According to LDA, Ba₂SrPbSe₄ [P2/m] (+1.5% isotropic strain within the (001) plane) has a computed band gap of 2.18 eV.
At the AM05 level, 4H-ZnS [P63mc] (-1.2% uniaxial strain along [11-20]) shows a volume of 19.3 Å³ per atom. As measured, unstrained ZnS (4-layer polytype, P63mc) has a volume of 19.81 Å³/atom (diffraction).
According to GGA-PBEsol, Ga₃BP₃Sb [Amm2] has a volume of 19.5 Å³ per atom.
At the HSE06+D3(BJ) level, Ga4Se5S [Cm] shows a computed band gap of 1.65 eV.
At the r²SCAN level, CoPt₂Ni₂ [I4mm] shows a density of states within about 0.2 eV of the Fermi level of 1.024 states/eV per atom, a spin polarisation near the Fermi level of -67.12 % and a largest spin moment on one atom of 2.151 μB.
At the GGA-PBEsol level, Ca₂Zn₃SSe₄ [R3m] (remark: without LO-TO splitting) shows a highest zone-center phonon frequency of 319 cm⁻¹.
At the rVV10 level, NiAs-type titanium monoselenide (+1% isotropic strain within the (11-20) plane) shows a volume of 18.0 Å³ per atom. In the lab, unstrained TiSe (P63/mmc) shows a volume of 17.06 Å³/atom (diffraction).
At the PET-OMAD-S (machine-learned potential) level, TiTa2C2 [Immm] shows a bulk modulus of 218 GPa.
At the GGA-PBEsol level, Y2O3 [Pbcn] (at 10 GPa) shows a volume of 13.1 Å³ per atom. In experiments on Y2O3 (Ia-3) at ambient pressure, the volume is 14.87 Å³/atom (diffraction).
According to GGA-PBEsol, Ba3Sn2O7 [Cmmm] (-1% biaxial strain in the (001) plane) has a volume of 15.3 Å³ per atom.
According to GGA-PBEsol, ordered In₀.₂₅Al₀.₇₅N [P3m1] has a lowest optical phonon at the zone centre (negative if imaginary) of 93.95 cm⁻¹, a mean lattice thermal conductivity at 300 K of 89.21 W/(m K), a lattice thermal conductivity across the c axis at 300 K of 114.3 W/(m K), a lattice thermal conductivity along the c axis at 300 K of 38.94 W/(m K) and a mean lattice thermal conductivity at 300 K with a single isotope of each element of 89.70 W/(m K).
At the PBEsol+SOC level, Ti₃Mo₂Co [P4/mmm] shows a net magnetic moment of 0.04 μB per atom.
According to HSE, VRu2 [Immm] (on the lattice of VNi2) (remark: without LO-TO splitting) has a highest zone-center phonon frequency of 348 cm⁻¹.
At the TASK level, KNa₂TlBrCl₃ [Pm] shows a hole mass (harmonic mean over directions) of 1.489 m_e.
At the WC level, Cu₂ZnAsS₄ [I-42m] shows a density of states within about 0.2 eV of the Fermi level of 0.386 states/eV per atom.
According to HSE06+BSE, orthorhombic silicon disulfide (-2.25% axial strain in the [010] direction) has a binding energy of the lowest direct exciton of 0.932 eV and a refractive index at 589 nm with excitons of 2.235.
According to GGA-PBEsol, CaLa₂Mg [P4/mmm] has an elastic constant C13 of 24.15 GPa, an elastic constant C33 of 27.17 GPa, an elastic constant C44 of 28.36 GPa, a Drude plasma energy (mean over directions) of 2.678 eV, a Drude plasma energy (in the basal plane) of 2.769 eV and a Drude plasma energy (along c) of 2.484 eV.
At the TASK level, ordered MnSe₀.₁₂₅Te₀.₈₇₅ [P3m1] (remark: not the ground state) shows a computed band gap of 1.71 eV.
At the HSE level, Ca₄CoCuAg₂N₂ [I4/mmm] shows a net magnetic moment of 0.16 μB per atom.
According to GGA-PBEsol, Au₂Ag₂In₃Sn₅ [Fmm2] has a density of states within about 0.4 eV of the Fermi level of 0.386 states/eV per atom, a highest zone-centre vibration of the computed cell of 150.8 cm⁻¹ and an energy of mixing from AuAgIn4 and AuAgSn4 in the P4/mmm structure of -4.268 meV/atom.
According to HSE, β-NaFeO2-type magnesium silicon nitride (+2.25% isotropic strain within the (100) plane) has a computed smallest direct gap of 5.657 eV. As measured, MgSiN2 (Pna21) has a smallest direct gap of 6.35 eV (film, optical transmittance).
According to r²SCAN, BaNbP₂O₈ [C2/m] (+0.75% axial strain in the [100] direction) has a lattice constant a of 8.481 Å, a lattice constant b of 5.309 Å, a lattice constant c of 7.855 Å, a density of 3.958 g/cm³, a mean distance to the nearest neighbour of 1.673 Å and a shortest distance from P to its first shell of neighbours of 1.509 Å.
According to HISS, CaZr₂Ir₂ [I4/mmm] has a volume of 22.3 Å³ per atom.
According to r²SCAN, CoSi₂ (cobalt disilicide) [I4/mcm] has a density of 5.389 g/cm³, a mean distance to the nearest neighbour of 2.372 Å, a lattice constant a of 5.434 Å, a lattice constant c of 4.805 Å and a mean distance from the Si site to its 5 nearest neighbours of 2.385 Å. In experiments on CoSi2 (fluorite, Fm-3m), the density is 4.94 g/cm³ (pycnometry).